Crystal & Symmetry & System & Method & Result & lab value \\
\hline
CsBe₂BO₃F₂ & R32 & - & DFT-PBEsol & lowest optical phonon frequency at Γ (imaginary shown as negative) 68.15 cm⁻¹; average electronic part of the relative permittivity 2.341; isotropically averaged refractive index n(λ → ∞) 1.530; birefringence (ne − no) -0.066 & size of the birefringence = 0.064 (at 400 nm) \\
Ga₃AsSb₂ & I-4m2 & uniaxial [001] strain of +2.4%, laterally clamped & DFT-PBEsol & lowest optical phonon frequency at Γ (imaginary shown as negative) 52.50 cm⁻¹ & - \\
SiP₂O₇ & P6₃/m & - & DFT-PBEsol & lowest optical phonon frequency at Γ (imaginary shown as negative) 95.30 cm⁻¹ & - \\
fluorite-type CoSi2 & Fm-3m & - & DFT-r2SCAN & lowest optical phonon frequency at Γ (imaginary shown as negative) 340.4 cm⁻¹ & - \\
MgZnO₂ & R-3m & ε_[1-100] = -2%, uniaxial & PET-OMAD-S (machine-learned potential) & lowest optical phonon frequency at Γ (imaginary shown as negative) 161.8 cm⁻¹ & - \\
GaVO4 & Cmmm & - & MACE-MPA-0 (machine-learned potential) & lowest optical phonon frequency at Γ (imaginary shown as negative) -246.9 cm⁻¹ & - \\
Pd3Fe & C2/m & - & MACE-MPA-0 (machine-learned potential) & lowest optical phonon frequency at Γ (imaginary shown as negative) 94.08 cm⁻¹ & - \\
In₂GaAl₂P₅ & Imm2 & - & PET-OMat-S (machine-learned potential) & lowest optical phonon frequency at Γ (imaginary shown as negative) 62.12 cm⁻¹ & - \\
Sc₈InGaN₁₀ & P-1 & - & MACE-MPA-0 (machine-learned potential) & lowest optical phonon frequency at Γ (imaginary shown as negative) 100.9 cm⁻¹ & - \\
Gd₂Co₂AlAs & P4mm & - & PET-OMat-S (machine-learned potential) & lowest optical phonon frequency at Γ (imaginary shown as negative) 79.72 cm⁻¹ & - \\
Sr₂HfTaO₆ & P4/mmm & - & DFT-PBE & lowest optical phonon frequency at Γ (imaginary shown as negative) -123.7 cm⁻¹ & - \\
chalcopyrite AgInSe2 & I-42d & - & DFT-r2SCAN & lowest optical phonon frequency at Γ (imaginary shown as negative) 24.05 cm⁻¹ & - \\